Calculated properties

According to r²SCAN+U, ZnMn2F6 (P42/mnm) has an energy of formation of -2.83 eV per atom.
According to r2SCAN, cubic Zr3GeO8 (P-43m) has a volume of 10.8 Å³ per atom. Experiment gives Zr3GeO8 (I-42m) a volume of 10.91 Å³/atom (diffraction).
At the r²SCAN+D4 level, monoclinic YSbSe3 (P2_1/m) shows a bulk modulus of 29 GPa.
At the the study of a defect in HSE06 (with r²SCAN's lattice and size correction) level, W on the Zr site (W_Zr) in triclinic ordered Hf0.75Zr0.25O2 (P-1) shows a defect's donor level by HSE06, below the conduction-band bottom of 2.23 eV, a defect's acceptor level by HSE06, above the valence-band top of 5.14 eV and a defect's deepest level by HSE06, from the nearer band edge of 2.67 eV.
At the r2SCAN level, triclinic WO3 (P-1) shows an elongation of the equilibrium shape of 1.33, a flatness of the equilibrium shape of 1.39, a share of the equilibrium shape on its main form of face of 42 %, a mean surface energy of the equilibrium shape of 0.634 J/m², a formation energy of a 5 nm particle of -2.236 eV per atom and a sphericity of the equilibrium shape of 0.83.
According to r²SCAN+rVV10, monoclinic Ag2CO3 has a net moment of 0.00 μB per atom.
At the r²SCAN+rVV10 level, tetragonal CoGa2S4 (I-4) shows a shear modulus of 32 GPa and a Young's modulus of 80 GPa.
According to r2SCAN, triclinic In3Al8BP12 (P1) has a volume of 20.8 Å³ per atom.
According to r²SCAN+rVV10, triclinic CaTaO4 (P-1) has a net moment of 0.00 μB per atom.
At the r2SCAN level, hexagonal ordered Mn5Sn1.5Si1.5 (P-62m) shows a bulk modulus of 102 GPa.
At the G0W0 with spin-orbit coupling level, monoclinic Mg2GaSbN4 (Pc) shows a calculated band gap of 3.26 eV.
According to r2SCAN, MnSb3 (Im-3) has a density of 6.82 g/cm³ and a cohesive energy of 2.71 eV/atom.
At the r2SCAN level, hexagonal SrZnGe (11-24) (P6_3/mmc) shows a surface energy of 0.88 J/m².
According to HSE06, tetragonal LiYOSe (P4/nmm) has a net moment of 0.00 μB per atom.
According to HSE06, orthorhombic CaSn2O5 (Cmcm) has a net moment of 0.00 μB per atom.
According to HSE06, tetragonal PrAsO4 (I4_1/a) (remark: 4f levels left out) has a calculated least direct gap of 6.22 eV and a calculated band gap with spin-orbit coupling of 6.21 eV.